Computed values

formula; symmetry; system; functional; remark; result; expt.
SrCu2S2; P-3m1, #164; -; r2SCAN meta-GGA; -; atomic volume 18.5 Å³ per atom; -
Ta2VC2; R-3m, #166; -; r2SCAN meta-GGA; -; bulk modulus 271 GPa; -
LiCaBr3; P21/m; -; HSE06 hybrid DFT; -; calculated E_gap 5.97 eV; -
Sb2C4O5F12; C2/c; -; r2SCAN+D4; -; net magnetic moment μ 0.00 μ_B/atom; -
Ca2Pd4Ge3(131) surface; Cmce, #64; -; r2SCAN meta-GGA; -; surface energy per unit area 0.97 J/m²; -
α-AgGaO2; R-3m; -; AFQMC on cohesion (against r2SCAN+rVV10); -; ΔE_coh (AFQMC − DFT) -0.19 eV atom⁻¹; -
Mn3Al2Ge; Cmmm, #65; -; r2SCAN+DMFT at 600 K with a fixed double counting, paramagnetic; -; "band gap of the paramagnetic state from DMFT 0.0 eV; largest instantaneous local magnetic moment along one axis from DMFT 2.85 Bohr magnetons; largest long-lived local moment along one axis in paramagnetic DMFT 2.38 Bohr magnetons"; -
OsB; P-6m2; -; r2SCAN meta-GGA; -; atomic volume 10.3 Å³ per atom; -
CsNa3P4O12·4H2O(100) surface; Imm2, #44; -; r2SCAN+rVV10; -; surface energy per unit area 0.42 J/m²; -
Y3Cu2; P4/mbm; (210) surface; r2SCAN meta-GGA; -; surface energy per unit area 1.12 J/m²; -
Cs2PdAs2; Cmcm, #63; -; HSE06 hybrid DFT; -; "calculated minimum vertical gap between the valence and conduction bands 1.79 eV; calculated band gap including spin-orbit coupling 1.41 eV"; -
potassium tetrathiomolybdate (K2MoS4); Pnma, #62; -; r2SCAN+rVV10; -; atomic volume 27.3 Å³ per atom; volume 27.52 Å³/atom (153 K, diffraction)
Cu6FeO8; Fm-3m, #225; -; r2SCAN+U; -; calculated E_gap 0.00 eV; -
MnNbOF5·4H2O; P2_1, #4; -; r2SCAN+U+rVV10; -; calculated minimum vertical gap between the valence and conduction bands 2.37 eV; -
Mg2Cr3TiS8(02-21) surface; R-3m, #166; -; r2SCAN meta-GGA; may be polar; surface energy per unit area 0.85 J/m²; -
MnFeAl4; P4/mmm, #123; -; r2SCAN meta-GGA; -; formation enthalpy -0.23 eV atom⁻¹; -